{"formula": "Ag₂CSr₂Te", "sg": "P6̄m2, hexagonal", "xc": "DFT-LDA", "remark": "doubtful", "density of states N(E) averaged over approximately EF ± 0.2 eV [states/eV per atom]": 0.055}
{"formula": "Rb2Sn2O3", "sg": "R-3m", "case": "+1% biaxial strain in the (0001) plane, other dimensions held", "xc": "DFT (PBE)", "remark": "doubtful: the differences between the cells may be largely numerical noise or rounding", "me* [m_e]": 0.34}
{"formula": "Bi (bismuth)", "sg": "C2/m, monoclinic", "lab value": "Bi (R-3m): volume 34.99 Å³/atom (4 K, diffraction)", "xc": "SevenNet-l3i5 (machine-learned potential)", "atomic volume [Å³/atom]": 34.1}
{"formula": "ISbSn₂", "sg": "P6̄m2, hexagonal", "xc": "DFT-LDA", "remark": "doubtful: differences from other cells or methods may come from unequal k-meshes, smearings or other settings", "bulk elastic modulus [GPa]": 39}
{"formula": "hexagonal close-packed zinc", "lab value": "shear modulus 36 GPa (hcp, commercial purity), Young's modulus 104.5 GPa (298 K, commercially pure), C11 163.68 GPa (single crystal, 295 K), C12 36 GPa (hexagonal, single crystal), C13 53 GPa (single crystal, 300 K), C33 63.5 GPa (hexagonal, single crystal, 298 K)", "xc": "PET-OMAD-S (machine-learned potential)", "arithmetic mean of the Voigt and Reuss shear moduli [GPa]": 16.56, "isotropic Young's modulus in the Voigt–Reuss–Hill (VRH) scheme [GPa]": 46.87, "elastic modulus C11 [GPa]": 112.2, "elastic modulus C12 [GPa]": 90.90, "elastic modulus C13 [GPa]": 79.37, "elastic modulus C33 [GPa]": 107.8}
{"formula": "hexagonal-diamond germanium", "case": "+0.8% uniaxial strain along [11-20]", "lab value": "unstrained Ge (Fd-3m): volume 22.63 Å³/atom (298 K, diffraction)", "xc": "DFT (PBE)", "atomic volume [Å³/atom]": 24.3}
{"formula": "FeLa₂O₆Sc", "sg": "P4/mmm, tetragonal", "case": "at 5 GPa", "xc": "DFT (PBEsol)", "remark": "doubtful", "largest local spin magnetic moment μ_spin [μ_B]": 1.774}
{"formula": "MoNbPt₆", "sg": "P6̄m2, hexagonal", "xc": "DFT (PBEsol)", "ΔHf [eV per atom]": -0.47}
{"formula": "GaAl4P4As", "sg": "R3m", "xc": "DFT (PBEsol)", "static dielectric constant": 11.2}
{"formula": "Sr₂AlNbO₆ (strontium aluminum niobate)", "sg": "I4/m, tetragonal", "xc": "DFT (PBEsol)", "remark": "doubtful", "mh* (harmonic average over directions) [m_e]": 1.204}
{"formula": "Al₃AsP₂", "sg": "P3m1, trigonal", "xc": "DFT (PBE)", "θD^el [K]": 475.2}
{"formula": "PtS₄Sn", "case": "two-dimensional crystal", "xc": "AM05", "electron affinity (EA) [eV]": 4.81}
{"formula": "CdZn4O5", "sg": "R3m", "xc": "SevenNet-0 (machine-learned potential)", "bulk elastic modulus [GPa]": 120}
{"formula": "NbSi₄TiZr₂", "sg": "Pmmm, orthorhombic", "xc": "DFT (PBEsol)", "maximum first-shell bond length around silicon [Å]": 3.046}
{"formula": "ordered Ga₀.₇₅Al₀.₂₅N", "sg": "Pm, monoclinic", "case": "+2% biaxial strain in the (001) plane", "xc": "PET-OMat-S (machine-learned potential)", "strain energy per atom [meV/atom]": 10.45, "average in-plane stress (tensile positive) [GPa]": 7.147}
{"formula": "B₆InN₇", "sg": "Fmm2, orthorhombic", "xc": "GFN1-xTB (tight binding)", "atomic volume [Å³/atom]": 10.3}